Relaxed structures from a DFT study of Re on Ga's site in GaP (F-43m)

They can include metastable forms and reference structures, such as a clean host or a free molecule. Learned potentials proposed many of the starting structures, and made any amorphous part.

A periodic cell (Ga26P27Re, charge +4), relaxed in r2SCAN with forces of up to 0.27 eV/Å left:
54
Lattice="-8.178 0 8.178 0 8.178 8.178 -8.178 8.178 0" pbc="T T T"
Ga -2.773 2.793 0.081
Ga -5.408 5.423 0.073
Ga -5.434 2.739 2.74
Ga -2.736 5.453 2.745
Ga -2.764 0.054 2.767
Ga -0.076 2.788 2.784
Ga -8.118 5.426 2.761
Ga -5.41 8.138 2.772
P -4.085 4.078 4.093
P -6.817 6.813 4.108
P -9.531 9.515 4.108
Ga -5.412 0.058 5.408
Ga -2.737 2.73 5.439
Ga -8.098 2.802 5.383
Ga -5.443 5.45 5.435
Ga -0.062 5.422 5.412
Ga -2.783 8.135 5.393
Ga -10.898 5.473 5.466
Ga -8.177 8.183 5.476
Ga -5.477 10.913 5.477
P -6.827 4.116 6.822
P -9.539 6.808 6.816
P -4.112 6.815 6.811
P -12.249 9.515 6.826
P -6.816 9.528 6.819
P -9.533 12.231 6.819
Ga -5.411 2.781 8.102
Ga -2.771 5.417 8.105
Ga -8.177 5.486 8.181
Ga -10.881 8.182 8.181
Ga -5.472 8.182 8.176
Ga -8.176 10.889 8.179
Re -8.172 16.327 8.185
P -9.527 4.117 9.539
P -12.24 6.813 9.549
P -6.811 6.81 9.544
P -15.058 9.511 9.471
P -9.538 9.53 9.538
P -4.104 9.517 9.534
P -6.816 12.229 9.542
P -12.273 12.258 9.55
P -9.526 15.006 9.49
Ga -5.459 5.466 10.891
Ga -8.176 8.186 10.879
Ga -10.885 10.913 10.876
P -9.534 6.82 12.249
P -6.821 9.52 12.248
P -12.269 9.601 12.265
P -14.972 12.265 12.267
P -9.57 12.266 12.266
P -12.268 14.976 12.268
P -12.262 12.258 14.98
P -15.013 15.011 15.043
P -9.459 9.493 15.083

A periodic cell (Ga26P27Re, charge +2, atomic moments summing to 1.7 μB), relaxed in r2SCAN with forces of up to 0.19 eV/Å left:
54
Lattice="-8.178 0 8.178 0 8.178 8.178 -8.178 8.178 0" pbc="T T T"
Ga -2.754 2.764 0.06
Ga -5.416 5.426 0.052
Ga -5.448 2.739 2.732
Ga -2.733 5.451 2.734
Ga -2.761 0.06 2.76
Ga -0.054 2.763 2.753
Ga -8.13 5.426 2.76
Ga -5.426 8.142 2.751
P -4.087 4.087 4.091
P -6.815 6.82 4.105
P -9.535 9.537 4.105
Ga -5.417 0.059 5.417
Ga -2.728 2.737 5.446
Ga -8.124 2.763 5.425
Ga -0.05 5.426 5.416
Ga -5.446 5.451 5.442
Ga -2.752 8.14 5.426
Ga -10.892 5.462 5.465
Ga -8.176 8.18 5.467
Ga -5.461 10.897 5.462
P -6.818 4.109 6.818
P -9.538 6.82 6.818
P -4.107 6.82 6.813
P -12.248 9.539 6.818
P -6.815 9.541 6.817
P -9.536 12.253 6.819
Ga -5.423 2.764 8.118
Ga -2.763 5.426 8.123
Ga -8.178 5.472 8.178
Ga -10.889 8.181 8.179
Ga -5.466 8.181 8.177
Ga -8.178 10.892 8.178
Re -8.172 16.302 8.184
P -9.536 4.11 9.539
P -12.248 6.82 9.543
P -6.817 6.82 9.539
P -15.04 9.515 9.488
P -9.539 9.54 9.54
P -4.106 9.54 9.54
P -6.818 12.253 9.538
P -9.545 15.003 9.538
P -12.268 12.262 9.556
Ga -5.464 5.463 10.892
Ga -8.179 8.181 10.89
Ga -10.894 10.897 10.894
P -9.541 6.82 12.252
P -6.818 9.539 12.253
P -12.266 9.565 12.268
P -14.977 12.263 12.266
P -9.557 12.263 12.27
P -12.266 14.976 12.268
P -12.263 12.261 14.98
P -14.991 15.003 14.994
P -9.484 9.502 15.056

A periodic cell (Ga26P27Re), relaxed in r2SCAN with forces of up to 0.19 eV/Å left:
54
Lattice="-8.178 0 8.178 0 8.178 8.178 -8.178 8.178 0" pbc="T T T"
Ga -0.023 2.721 2.718
Ga -2.734 5.447 2.719
Ga -5.459 8.165 2.72
P -4.096 4.083 4.082
P -6.823 6.806 4.086
P -9.551 9.533 4.086
Ga -2.739 2.719 5.441
Ga -5.46 5.447 5.444
Ga -0.021 5.439 5.44
Ga -8.186 8.174 5.445
Ga -2.737 8.17 5.442
Ga -5.461 10.898 5.444
P -6.826 4.087 6.803
P -9.548 6.808 6.808
P -4.1 6.809 6.804
P -12.271 9.531 6.807
P -6.821 9.534 6.807
P -9.552 12.251 6.804
Ga -5.461 2.721 8.154
Ga -8.187 5.448 8.171
Ga -2.739 5.439 8.156
Ga -10.91 8.173 8.171
Ga -5.46 8.173 8.17
Ga -8.187 10.897 8.17
Ga -2.739 10.9 8.18
Ga -5.459 13.62 8.183
Re -8.186 16.324 8.172
P -9.553 4.086 9.532
P -12.271 6.807 9.535
P -6.824 6.808 9.534
P -15.036 9.502 9.497
P -9.55 9.535 9.536
P -4.102 9.533 9.534
P -6.821 12.25 9.537
P -12.278 12.255 9.535
P -9.522 15.007 9.501
Ga -5.463 5.447 10.895
Ga -8.187 8.173 10.897
Ga -2.736 8.179 10.897
Ga -10.913 10.898 10.896
Ga -5.457 10.898 10.901
Ga -8.176 13.62 10.897
P -9.552 6.808 12.258
P -12.278 9.544 12.257
P -6.823 9.533 12.256
P -15 12.255 12.258
P -9.554 12.26 12.257
P -12.275 14.985 12.259
Ga -5.459 8.178 13.622
Ga -8.179 10.9 13.618
Ga -10.911 13.625 13.625
P -9.516 9.504 15.02
P -12.278 12.259 14.982
P -15.033 15.007 15.015

A periodic cell (Ga26P27Re, charge -2), relaxed in r2SCAN with forces of up to 0.22 eV/Å left:
54
Lattice="-8.178 0 8.178 0 8.178 8.178 -8.178 8.178 0" pbc="T T T"
Ga -2.715 5.422 2.708
Ga -8.135 10.847 2.713
P -4.093 4.069 4.086
P -6.804 6.797 4.089
P -9.548 9.527 4.085
Ga -2.771 8.127 5.403
Ga -8.177 8.166 5.438
Ga -5.468 5.421 5.467
Ga -10.903 10.892 5.455
P -6.824 4.035 6.815
P -9.544 6.8 6.814
P -4.095 6.785 6.816
P -12.275 9.527 6.809
P -6.816 9.53 6.811
P -9.546 12.263 6.811
Ga -2.76 10.893 8.135
Ga -8.188 5.415 8.168
Ga -10.92 8.166 8.179
Ga -5.447 8.169 8.172
Ga -13.651 10.841 8.225
Ga -8.178 10.91 8.178
Ga -10.855 13.665 8.217
P -9.395 15.091 9.425
P -9.542 4.036 9.532
P -6.826 6.797 9.528
P -15.019 9.389 9.526
P -9.546 9.53 9.54
P -4.085 9.53 9.537
P -12.268 12.26 9.532
P -6.813 12.268 9.547
P -12.27 6.797 9.551
Ga -13.625 8.189 10.912
Ga -8.184 8.168 10.906
Ga -10.916 10.899 10.911
Ga -5.46 10.886 10.894
Ga -13.629 13.615 10.903
Ga -8.206 13.671 10.865
Ga -10.861 16.306 10.856
P -9.555 12.286 12.241
P -9.54 6.784 12.257
P -12.277 9.533 12.257
P -6.82 9.531 12.267
P -14.997 12.261 12.268
P -12.277 15.004 12.26
Ga -13.622 10.9 13.62
Ga -8.219 10.894 13.594
Ga -10.919 13.62 13.616
Ga -16.319 13.663 13.675
Ga -13.683 16.307 13.672
P -9.665 9.534 14.861
P -12.296 12.289 14.985
P -15.12 15.094 15.135
Re -8.269 8.348 16.271
Ga -13.68 13.676 16.331

A periodic cell (Ga26P27Re, charge -2, atomic moments summing to 1.2 μB), relaxed in r2SCAN with forces of up to 0.14 eV/Å left:
54
Lattice="-8.178 0 8.178 0 8.178 8.178 -8.178 8.178 0" pbc="T T T"
P -4.097 4.077 4.082
P -6.822 6.796 4.065
P -9.545 9.531 4.067
Ga -8.183 8.167 5.428
Ga -10.92 10.876 5.442
Ga -5.463 5.451 5.45
Ga -8.166 13.623 5.473
P -6.822 4.078 6.81
P -9.554 6.808 6.804
P -4.08 6.798 6.808
P -12.297 9.529 6.814
P -6.818 9.528 6.803
P -9.558 12.242 6.8
Ga -5.497 13.627 8.142
Re -8.188 0.055 8.168
Ga -8.186 5.444 8.171
Ga -10.932 8.166 8.174
Ga -5.441 8.17 8.167
Ga -13.651 10.895 8.209
Ga -8.187 10.898 8.171
Ga -10.878 13.626 8.195
P -9.444 15.003 9.434
P -9.548 4.078 9.534
P -12.295 6.795 9.534
P -6.821 6.812 9.535
P -15.01 9.513 9.534
P -9.556 9.527 9.538
P -4.078 9.534 9.529
P -6.818 12.248 9.539
P -12.273 12.268 9.541
Ga -10.858 16.303 10.842
Ga -10.909 5.451 10.892
Ga -13.653 8.197 10.884
Ga -8.19 8.171 10.913
Ga -16.332 10.897 10.888
Ga -10.924 10.9 10.91
Ga -5.457 10.882 10.895
Ga -13.629 13.624 10.905
Ga -8.213 13.626 10.864
P -9.549 6.798 12.274
P -12.276 9.532 12.26
P -6.828 9.537 12.274
P -14.993 12.268 12.261
P -9.558 12.268 12.257
P -12.278 15.02 12.257
Ga -10.9 8.196 13.632
Ga -13.626 10.901 13.611
Ga -8.22 10.9 13.633
Ga -10.928 13.622 13.607
Ga -13.697 16.304 13.672
P -9.545 9.518 14.981
P -12.277 12.268 14.979
P -15.108 15.002 15.082
Ga -10.898 10.897 16.312

A periodic cell (Ga26P27Re, charge -4), relaxed in r2SCAN with forces of up to 0.19 eV/Å left:
54
Lattice="-8.178 0 8.178 0 8.178 8.178 -8.178 8.178 0" pbc="T T T"
Ga -5.456 8.184 2.728
P -4.083 4.075 4.093
P -6.81 6.776 4.079
P -9.527 9.544 4.083
Ga -8.161 8.165 5.43
Ga -5.465 5.434 5.479
Ga -10.896 10.883 5.468
P -6.816 4.039 6.828
P -9.538 6.805 6.819
P -4.062 6.778 6.811
P -12.283 9.539 6.832
P -6.796 9.536 6.798
P -9.542 12.271 6.813
Re -8.199 0.245 8.161
Ga -8.173 5.421 8.181
Ga -10.929 8.164 8.196
Ga -5.423 8.169 8.16
Ga -8.178 10.905 8.178
Ga -10.815 13.664 8.243
Ga -13.649 10.875 8.267
P -9.363 15.117 9.38
P -9.528 4.041 9.538
P -12.282 6.778 9.547
P -6.814 6.819 9.537
P -4.069 9.541 9.531
P -6.813 12.272 9.544
P -14.967 9.473 9.584
P -9.558 9.536 9.558
P -12.26 12.295 9.551
Ga -8.238 13.666 10.828
Ga -10.823 16.305 10.836
Ga -10.879 5.436 10.886
Ga -8.193 8.169 10.929
Ga -16.274 10.88 10.894
Ga -10.934 10.912 10.93
Ga -5.457 10.886 10.892
Ga -13.616 13.624 10.915
P -9.543 6.776 12.288
P -12.276 9.536 12.258
P -6.821 9.544 12.278
P -14.975 12.296 12.271
P -9.551 12.286 12.254
P -12.266 15.038 12.269
Ga -10.916 8.176 13.611
Ga -13.603 10.913 13.6
Ga -8.242 10.886 13.644
Ga -10.92 13.614 13.614
Ga -16.29 13.661 13.711
Ga -13.706 16.302 13.706
P -9.603 9.51 14.916
P -12.28 12.287 14.989
P -15.166 15.117 15.165
Ga -10.879 10.882 16.286
Ga -13.713 13.669 16.296

A periodic cell (Ga26P27Re, charge -3, atomic moments summing to 0.6 μB), relaxed in r2SCAN with forces of up to 0.18 eV/Å left:
54
Lattice="-8.178 0 8.178 0 8.178 8.178 -8.178 8.178 0" pbc="T T T"
P -4.088 4.065 4.085
P -6.808 6.779 4.07
P -9.535 9.525 4.075
Ga -8.168 8.155 5.427
Ga -5.464 5.427 5.466
Ga -10.898 10.879 5.453
P -6.817 4.034 6.813
P -9.544 6.793 6.807
P -4.071 6.781 6.804
P -12.279 9.525 6.814
P -6.805 9.526 6.8
P -9.544 12.257 6.806
Re -8.232 0.195 8.117
Ga -8.179 5.414 8.166
Ga -10.927 8.155 8.18
Ga -5.433 8.158 8.16
Ga -13.648 10.852 8.241
Ga -8.178 10.902 8.172
Ga -10.838 13.658 8.226
P -9.377 15.087 9.389
P -9.533 4.036 9.527
P -12.283 6.781 9.54
P -6.817 6.797 9.531
P -14.997 9.434 9.543
P -9.551 9.524 9.541
P -4.073 9.523 9.527
P -12.263 12.267 9.534
P -6.81 12.258 9.539
Ga -8.227 13.658 10.837
Ga -10.835 16.288 10.836
Ga -10.888 5.422 10.879
Ga -13.637 8.188 10.896
Ga -8.186 8.162 10.913
Ga -16.291 10.855 10.885
Ga -10.924 10.899 10.916
Ga -5.452 10.876 10.885
Ga -13.617 13.608 10.908
P -12.275 9.522 12.249
P -9.552 12.278 12.242
P -9.538 6.773 12.265
P -6.816 9.53 12.266
P -14.986 12.266 12.262
P -12.273 15.019 12.258
Ga -10.917 8.156 13.592
Ga -13.608 10.899 13.602
Ga -8.225 10.884 13.61
Ga -10.925 13.61 13.605
Ga -16.303 13.65 13.682
Ga -13.699 16.292 13.689
P -9.626 9.525 14.885
P -12.284 12.278 14.98
P -15.15 15.085 15.14
Ga -10.906 10.88 16.294
Ga -13.696 13.662 16.298

A periodic cell (Ga26P27Re, charge +1, atomic moments summing to 0.8 μB), relaxed in r2SCAN with forces of up to 0.17 eV/Å left:
54
Lattice="-8.178 0 8.178 0 8.178 8.178 -8.178 8.178 0" pbc="T T T"
Ga -2.729 2.74 0.027
Ga -5.426 5.432 0.029
Ga -2.743 0.035 2.745
Ga -5.449 2.731 2.732
Ga -0.036 2.752 2.749
Ga -8.146 5.442 2.742
Ga -2.73 5.454 2.732
Ga -5.443 8.162 2.736
P -4.088 4.088 4.09
P -6.814 6.82 4.099
P -9.538 9.54 4.101
Ga -5.436 0.034 5.434
Ga -2.729 2.731 5.447
Ga -8.143 2.751 5.429
Ga -0.032 5.441 5.434
Ga -5.447 5.454 5.447
Ga -2.735 8.162 5.441
Ga -10.897 5.458 5.461
Ga -8.177 8.182 5.461
Ga -5.453 10.901 5.46
P -6.815 4.101 6.814
P -9.538 6.818 6.818
P -4.098 6.819 6.813
P -12.26 9.541 6.817
P -6.813 9.542 6.818
P -9.54 12.258 6.816
Ga -5.447 2.741 8.152
Ga -2.749 5.435 8.15
Ga -8.178 5.461 8.178
Ga -10.899 8.181 8.177
Ga -5.456 8.182 8.179
Ga -8.178 10.9 8.177
Re -8.173 16.315 8.181
P -9.54 4.101 9.543
P -12.255 6.818 9.544
P -6.816 6.818 9.539
P -15.039 9.519 9.499
P -9.541 9.543 9.539
P -4.094 9.542 9.541
P -12.273 12.261 9.547
P -6.814 12.256 9.542
P -9.542 15.01 9.512
Ga -5.458 5.459 10.895
Ga -8.179 8.182 10.894
Ga -10.902 10.902 10.896
P -9.54 6.821 12.259
P -6.817 9.539 12.257
P -12.267 9.557 12.266
P -14.978 12.267 12.272
P -9.554 12.268 12.262
P -12.266 14.984 12.269
P -9.492 9.513 15.041
P -12.258 12.259 14.987
P -14.992 15.005 15.025

A periodic cell (Ga63P64Re, charge +2, atomic moments summing to 1.6 μB), relaxed in r2SCAN:
128
Lattice="-10.904 0 10.904 0 10.904 10.904 -10.904 10.904 0" pbc="T T T"
Ga -2.753 2.759 0.048
Ga -5.45 5.453 0.009
Ga -8.148 8.153 0.041
Ga -5.461 2.739 2.734
Ga -8.171 5.447 2.733
Ga -2.737 5.465 2.737
Ga -5.445 8.174 2.735
Ga -2.758 0.052 2.757
Ga -0.047 2.759 2.752
Ga -10.865 8.153 2.755
Ga -8.153 10.871 2.751
P -4.09 4.092 4.091
P -6.815 6.815 4.089
P -9.54 9.544 4.1
P -12.264 12.268 4.104
Ga -8.17 2.739 5.443
Ga -0.01 5.454 5.449
Ga -2.736 8.174 5.445
Ga -5.453 0.014 5.452
Ga -2.734 2.738 5.46
Ga -10.895 5.453 5.454
Ga -5.452 5.456 5.451
Ga -13.627 8.182 5.459
Ga -8.169 8.174 5.458
Ga -10.902 10.904 5.466
Ga -5.452 10.9 5.452
Ga -8.181 13.63 5.46
P -6.813 4.092 6.813
P -9.542 6.818 6.814
P -4.089 6.815 6.815
P -12.267 9.542 6.817
P -6.815 9.545 6.814
P -14.992 12.266 6.815
P -9.541 12.268 6.818
P -12.264 14.995 6.815
Ga -8.147 0.052 8.146
Ga -0.041 8.153 8.147
Ga -5.443 2.738 8.169
Ga -10.858 2.759 8.152
Ga -2.733 5.447 8.17
Ga -13.628 5.462 8.18
Ga -8.168 5.464 8.166
Ga -16.349 8.183 8.181
Ga -10.902 8.182 8.179
Ga -5.459 8.174 8.167
Ga -13.627 10.907 8.18
Ga -8.179 10.903 8.179
Ga -2.751 10.869 8.152
Ga -10.906 13.63 8.18
Ga -5.46 13.63 8.18
Ga -8.182 16.351 8.182
P -9.542 4.109 9.541
P -12.268 6.821 9.54
P -6.814 6.818 9.541
P -14.99 9.542 9.541
P -9.541 9.543 9.54
P -4.102 9.545 9.539
P -17.703 12.268 9.543
P -12.266 12.268 9.542
P -6.819 12.269 9.541
P -14.992 14.995 9.543
P -9.542 14.991 9.542
P -12.265 17.708 9.542
Ga -8.151 2.76 10.855
Ga -10.904 5.473 10.904
Ga -5.454 5.453 10.893
Ga -13.629 8.182 10.906
Ga -8.18 8.182 10.901
Ga -2.757 8.152 10.86
Ga -16.342 10.905 10.905
Ga -10.904 10.905 10.904
Ga -5.468 10.905 10.902
Ga -13.628 13.63 10.902
Ga -8.18 13.63 10.906
Ga -10.904 16.345 10.904
Re -10.901 21.777 10.907
P -20.492 12.235 12.216
P -12.253 20.473 12.247
P -12.267 4.109 12.267
P -14.994 6.817 12.266
P -9.54 6.821 12.268
P -17.707 9.544 12.269
P -12.267 9.543 12.267
P -6.818 9.542 12.267
P -14.99 12.268 12.267
P -9.542 12.268 12.266
P -4.106 12.269 12.265
P -17.723 14.99 12.275
P -12.266 14.991 12.266
P -6.816 14.995 12.264
P -14.993 17.72 12.274
P -9.542 17.709 12.266
Ga -8.18 5.461 13.628
Ga -10.907 8.182 13.628
Ga -5.459 8.183 13.627
Ga -13.629 10.903 13.629
Ga -8.181 10.908 13.627
Ga -16.348 13.629 13.627
Ga -10.902 13.63 13.628
Ga -13.626 16.351 13.625
P -12.266 6.818 14.994
P -14.994 9.545 14.994
P -9.541 9.542 14.99
P -17.723 12.28 14.989
P -12.267 12.268 14.989
P -6.816 12.266 14.992
P -20.437 14.99 14.989
P -14.994 14.997 14.993
P -9.544 14.995 14.992
P -17.719 17.722 14.993
P -12.275 17.72 14.992
P -14.992 20.44 14.992
Ga -8.181 8.182 16.349
Ga -10.906 10.905 16.341
Ga -13.628 13.63 16.347
Ga -16.356 16.36 16.355
P -12.268 9.544 17.707
P -14.988 12.28 17.724
P -9.544 12.269 17.703
P -17.718 14.997 17.718
P -12.276 14.989 17.724
P -20.438 17.72 17.719
P -14.994 17.721 17.718
P -17.72 20.44 17.72
P -14.988 14.989 20.436
P -17.719 17.72 20.437
P -12.215 12.228 20.5
P -20.462 20.473 20.462

A periodic cell (Ga63P64Re), relaxed in r2SCAN:
128
Lattice="-10.904 0 10.904 0 10.904 10.904 -10.904 10.904 0" pbc="T T T"
Ga -2.724 2.72 0.005
Ga -5.453 5.452 0.002
Ga -8.182 8.179 0.005
Ga -2.724 0.005 2.724
Ga -5.453 2.726 2.726
Ga -0.006 2.722 2.724
Ga -8.178 5.451 2.726
Ga -2.726 5.451 2.725
Ga -10.899 8.178 2.723
Ga -5.452 8.177 2.725
Ga -8.182 10.898 2.722
P -4.089 4.087 4.088
P -6.815 6.814 4.089
P -9.541 9.539 4.092
P -12.269 12.267 4.093
Ga -8.178 13.629 5.45
Ga -5.453 0.003 5.452
Ga -2.727 2.726 5.453
Ga -10.903 5.452 5.451
Ga -5.452 5.45 5.452
Ga -0.003 5.452 5.452
Ga -13.631 8.177 5.452
Ga -8.179 8.177 5.453
Ga -2.726 8.177 5.45
Ga -10.905 10.903 5.452
Ga -5.453 10.903 5.451
P -6.817 4.087 6.815
P -9.542 6.815 6.817
P -4.09 6.814 6.814
P -12.268 9.539 6.814
P -6.816 9.54 6.816
P -14.993 12.265 6.816
P -9.54 12.266 6.813
P -12.266 14.991 6.816
Ga -8.181 0.005 8.18
Ga -10.899 2.72 8.18
Ga -5.452 2.726 8.177
Ga -8.179 5.451 8.178
Ga -2.728 5.45 8.176
Ga -16.356 8.177 8.177
Ga -10.906 8.178 8.179
Ga -5.454 8.177 8.178
Ga -0.006 8.178 8.18
Ga -13.63 10.902 8.178
Ga -8.179 10.904 8.178
Ga -2.724 10.898 8.18
Ga -10.903 13.628 8.178
Ga -5.451 13.629 8.178
Ga -8.178 16.354 8.178
P -9.541 4.089 9.54
P -12.268 6.812 9.54
P -6.817 6.814 9.541
P -14.994 9.539 9.54
P -9.541 9.54 9.541
P -4.092 9.539 9.54
P -17.715 12.267 9.539
P -12.268 12.266 9.54
P -6.815 12.266 9.539
P -14.992 14.99 9.542
P -9.54 14.991 9.54
P -12.269 17.712 9.539
Ga -8.18 2.721 10.898
Ga -10.905 5.452 10.903
Ga -5.452 5.452 10.901
Ga -13.63 8.178 10.902
Ga -8.179 8.178 10.905
Ga -2.724 8.178 10.898
Ga -16.356 10.903 10.903
Ga -10.905 10.904 10.903
Ga -5.453 10.904 10.903
Ga -13.63 13.628 10.905
Ga -8.179 13.628 10.902
Ga -10.905 16.354 10.903
Re -10.903 21.798 10.905
P -20.486 12.226 12.226
P -12.229 20.481 12.227
P -12.267 4.089 12.267
P -14.992 6.815 12.266
P -9.541 6.813 12.267
P -17.716 9.539 12.267
P -12.267 9.54 12.267
P -6.815 9.54 12.267
P -14.995 12.266 12.268
P -9.541 12.266 12.267
P -4.093 12.266 12.268
P -17.721 14.989 12.267
P -12.268 14.991 12.268
P -6.817 14.991 12.266
P -14.991 17.719 12.268
P -9.541 17.713 12.267
Ga -8.178 5.451 13.63
Ga -10.903 8.178 13.629
Ga -5.454 8.177 13.63
Ga -13.63 10.904 13.629
Ga -8.179 10.902 13.629
Ga -16.358 13.629 13.63
Ga -10.906 13.628 13.629
Ga -13.63 16.354 13.63
P -12.266 6.814 14.99
P -14.992 9.54 14.992
P -9.541 9.54 14.993
P -17.725 12.266 14.987
P -12.269 12.266 14.993
P -6.817 12.265 14.991
P -20.445 14.99 14.991
P -14.994 14.991 14.994
P -9.542 14.991 14.992
P -17.719 17.717 14.993
P -12.268 17.72 14.989
P -14.993 20.444 14.992
Ga -8.178 8.177 16.354
Ga -10.905 10.904 16.355
Ga -13.63 13.629 16.357
Ga -8.179 13.629 16.355
Ga -16.357 16.355 16.355
P -12.269 9.539 17.716
P -14.99 12.266 17.722
P -9.541 12.266 17.715
P -17.719 14.991 17.718
P -12.267 14.989 17.721
P -20.444 17.719 17.721
P -14.994 17.717 17.718
P -17.721 20.444 17.72
Ga -13.631 16.354 19.081
P -14.991 14.989 20.445
P -17.723 17.72 20.444
P -12.226 12.223 20.486
P -20.485 20.481 20.483

A periodic cell (Ga63P64Re, charge -2), relaxed in r2SCAN:
128
Lattice="-10.904 0 10.904 0 10.904 10.904 -10.904 10.904 0" pbc="T T T"
Ga -2.713 5.432 2.717
P -4.088 4.086 4.092
P -6.815 6.816 4.09
P -9.534 9.535 4.089
P -12.266 12.261 4.089
Ga -10.899 10.897 5.445
Ga -13.621 13.622 5.446
Ga -5.452 5.456 5.454
Ga -8.185 8.179 5.455
P -6.814 4.086 6.816
P -9.542 6.804 6.821
P -4.085 6.816 6.819
P -12.268 9.536 6.817
P -6.812 9.538 6.817
P -14.994 12.267 6.816
P -9.54 12.266 6.817
P -12.269 14.994 6.818
Ga -2.767 10.884 8.136
Ga -8.188 5.432 8.192
Ga -10.905 8.172 8.178
Ga -5.45 8.177 8.188
Ga -13.632 10.901 8.176
Ga -8.177 10.902 8.178
Ga -16.364 13.622 8.188
Ga -10.902 13.634 8.178
Ga -13.617 16.37 8.192
P -12.265 6.807 9.543
P -6.818 6.805 9.544
P -14.992 9.536 9.541
P -9.542 9.537 9.544
P -4.087 9.533 9.543
P -17.722 12.26 9.543
P -12.268 12.267 9.541
P -6.817 12.267 9.541
P -14.991 14.993 9.54
P -9.543 14.998 9.543
P -12.264 17.737 9.545
P -9.538 4.062 9.552
Ga -10.904 5.432 10.904
Ga -13.631 8.172 10.903
Ga -8.176 8.173 10.907
Ga -16.365 10.896 10.909
Ga -10.905 10.904 10.904
Ga -5.445 10.902 10.901
Ga -13.631 13.634 10.907
Ga -8.178 13.634 10.902
Ga -2.741 13.628 10.898
Ga -16.351 16.354 10.915
Ga -10.9 16.378 10.909
Ga -13.573 19.141 10.944
Ga -19.111 13.568 10.951
P -20.487 12.119 12.232
P -12.12 20.55 12.171
P -12.257 4.062 12.27
P -14.988 6.805 12.267
P -9.542 6.808 12.266
P -17.722 9.536 12.275
P -12.264 9.537 12.266
P -6.814 9.538 12.269
P -14.992 12.265 12.268
P -9.541 12.267 12.267
P -4.085 12.259 12.271
P -17.725 14.984 12.263
P -12.265 14.998 12.266
P -6.814 14.991 12.27
P -14.981 17.731 12.258
P -9.537 17.736 12.274
Ga -16.355 8.179 13.623
Ga -10.901 8.173 13.632
Ga -19.078 10.924 13.637
Ga -13.631 10.902 13.631
Ga -8.177 10.902 13.631
Ga -21.765 13.571 13.605
Ga -16.356 13.634 13.635
Ga -10.906 13.634 13.631
Ga -5.444 13.621 13.626
Ga -19.08 16.347 13.632
Ga -13.63 16.366 13.632
Ga -8.186 16.363 13.622
Ga -16.347 19.078 13.63
Ga -10.932 19.123 13.601
Ga -13.58 21.77 13.589
P -12.264 6.805 14.99
P -14.993 9.538 14.995
P -9.54 9.538 14.994
P -17.707 12.277 15.005
P -12.267 12.266 14.992
P -6.814 12.265 14.994
P -20.448 14.985 14.988
P -14.989 14.999 14.99
P -9.538 14.992 14.994
P -17.72 17.72 14.992
P -12.269 17.726 14.991
P -14.986 20.452 14.984
Ga -16.366 10.914 16.347
Ga -10.914 16.364 16.343
Ga -13.621 8.177 16.356
Ga -10.907 10.903 16.362
Ga -19.077 13.634 16.356
Ga -13.633 13.634 16.358
Ga -8.183 13.621 16.363
Ga -21.798 16.355 16.362
Ga -16.358 16.357 16.355
Ga -19.082 19.078 16.365
Ga -13.634 19.078 16.351
Ga -16.355 21.799 16.358
P -12.265 9.532 17.719
P -15.019 12.272 17.694
P -9.537 12.259 17.722
P -17.723 14.999 17.724
P -12.266 15.007 17.707
P -20.454 17.73 17.731
P -14.996 17.722 17.719
P -17.73 20.453 17.729
Ga -16.354 13.634 19.08
Ga -10.909 13.63 19.065
Ga -19.081 16.367 19.083
Ga -13.634 16.352 19.079
Ga -21.77 19.14 19.137
Ga -16.363 19.079 19.08
Ga -19.129 21.77 19.134
P -12.388 12.311 20.317
P -15.005 15.005 20.448
P -17.725 17.729 20.447
P -20.551 20.553 20.591
Re -11.017 11.081 21.702
Ga -16.37 16.365 21.8
Ga -19.118 19.126 21.782
